La2CaTe3, (10-10) slab, t_film ≈ 12 Å, surface ∥ parent {211}_cubic
functional: r²SCAN
E_vac − EF: 3.17 eV

Al3Ag5 (R3m, #160), (11-20) surface plane, 5.8 Å slab
functional: HISS
remark: doubtful: it includes the strain energy of another functional's geometry
surface energy per unit area: 0.92 J/m²

FeOCl-type zirconium nitride chloride, atomically thin sheet, 2-layer stack
functional: rVV10
calculated minimum direct band gap: 1.887 eV
experimental value: bulk ZrNCl (R-3m): smallest direct gap = 3.4 eV (at an unstated temperature, by optical absorption)

Ti2CAs (R-3m, #166), (11-20) surface plane, 9.5 Å slab
functional: HSE
calculated band gap: 0.00 eV